Simulation summary

* Hf4Pt3NiGe4 in R3m, on the lattice of Ti4Pt3NiGe4: r2SCAN hole mass (harmonic mean over directions) 0.452 m_e
* α-Ti in P63/mmc, -1.6% biaxial strain in the (0001) plane: PBE volume 17 Å³/atom; vs expt.: unstrained Ti (P63/mmc): volume 17.64 Å³/atom (diffraction)
* Sr2PbZrO6 in P4/mmm: MACE-MPA-0 (machine-learned potential) (remark: without LO-TO splitting) top optical phonon 701 cm-1
* CaZrSb2 in R-3m, on the lattice of CaZrBi2: LDA calculated band gap 0.0 eV
* W4Mo in R-3m, +2% biaxial strain in the (0001) plane, other dimensions held: PET-OMAD-S (machine-learned potential) lowest optical phonon at the zone centre (negative if imaginary) 146.4 cm⁻¹
* Eu3Zn4Si4 in Immm: PBE+U volume 21 Å³/atom
* SrPbTi2O6 in P4/mmm, -1% biaxial strain in the (001) plane: PBE energy relative to the unstrained cell 2.591 meV/atom, mean in-plane stress, positive in tension -3.430 GPa
* kesterite-type Cu2ZnSnS4, +0.8% uniaxial strain along [001]: PBE mean transverse strain -0.301 %
* MgZnO2 in P3m1, -1.5% uniaxial strain along [1-100]: RPBE calculated smallest direct gap 1.729 eV; vs expt.: MgZnO2 (alloy, P63mc): band gap 4.5 eV (film)
* Na2PNO6 in Pm: PBEsol mean distance from the Na site to its 12 nearest neighbours 2.821 Å
* ordered In0.6Al0.4As in Imm2, on the lattice of In3Al2P5: PBE calculated band gap 1.1 eV
* SnWSe4 in P2/m: LDA volume 23 Å³/atom
* MoSSe in Cm, +1.5% biaxial strain in the (100) plane, other dimensions held: vdW-DF2 hole mass (harmonic mean over directions) 0.792 m_e
* VTaO4 in I-4m2, no spin: WC (remark: doubtful: it includes the strain energy of another functional's geometry) energy relative to the ferromagnetic start 363.8 meV per V atom
* C15 CaPd2 in Fd-3m, at 1.5 GPa: optB88-vdW density of states within about 0.2 eV of the Fermi level 0.520 states/eV per atom
* MgCuO2 in P3m1, P3m1 order with 38% unlike pairs: MACE-MPA-0 (machine-learned potential) energy relative to the P3m1 order with 25% unlike pairs -34.06 meV/atom
* Heusler MnCo2Sb in Fm-3m: PBEsol lattice constant a 5.931 Å, density 9.379 g/cm³, mean distance to the nearest neighbour 2.568 Å
* Sn3Pb3SeS2Te3 in Cm: rVV10 density 6.696 g/cm³, mean distance to the nearest neighbour 3.007 Å, lattice constant a 7.697 Å, lattice constant b 13.32 Å, lattice constant c 7.697 Å, β of the conventional cell 109.1 °
* MoN2 in P63/mmc: PBE (remark: without LO-TO splitting) top optical phonon 1105 cm-1
* stannite-type Cu2HgSiTe4: PW91 volume 29 Å³/atom
* Ti3CrMo2N6 in P-6, -1.5% biaxial strain in the (0001) plane: RPBE density of states within about 0.4 eV of the Fermi level 0.282 states/eV per atom, spin polarisation near the Fermi level 22.38 %, largest spin moment on one atom 0.509 μB
* HfMo3N4 in P-3m1, -3% biaxial strain in the (0001) plane: PBEsol density of states within about 0.2 eV of the Fermi level 0.344 states/eV per atom, energy relative to the unstrained cell 39.53 meV/atom, mean in-plane stress, positive in tension -21.78 GPa
* ordered NiGe0.5Si0.5 in Pmc21, -1.5% biaxial strain in the (001) plane: PET-MAD-S 1.6 (machine-learned potential) energy relative to the unstrained cell 2.013 meV/atom, mean in-plane stress, positive in tension -2.576 GPa
* RuFeNiAl in F-43m, -1.6% uniaxial strain along [111]: MACE-MPA-0 (machine-learned potential) energy relative to the unstrained cell 3.110 meV/atom, uniaxial stress, positive in tension -4.932 GPa
* Pd2PSb2I in P21: r2SCAN mean distance from the I site to its 4 nearest neighbours 2.871 Å
* 3R-MoSe2 in R3m, +0.5% biaxial strain in the (0001) plane: LDA energy relative to the unstrained cell 0.677 meV/atom, mean in-plane stress, positive in tension 1.103 GPa
* hexagonal GeSb4Te7 in P-3m1: LDA (remark: doubtful: it includes the strain energy of another functional's geometry) energy of formation -0.1 eV/atom; vs expt.: formation enthalpy -135.32 kJ/mol (layered tetradymite-like, 298 K, silver-saturated, extrapolated from 455-505 K, EMF of galvanic cells)
* ZrSnSe4 in P-4m2: PET-OMat-S (machine-learned potential) volume 26 Å³/atom
* ordered Sn0.5Ge0.5O2 in Cmmm: PW91 calculated band gap 1.0 eV
* ZnGaAlSe4 in I-4: SevenNet-0 (machine-learned potential) energy of formation -0.7 eV/atom
* Sc3GaO6 in R3, -1.5% biaxial strain in the (11-20) plane: PBEsol (remark: doubtful) mean electron mass 1.77 m_e
* ZrSn3S8 in R-3m, +1.5% biaxial strain in the (0001) plane: PBE (remark: doubtful) hole mass (harmonic mean over directions) 1.060 m_e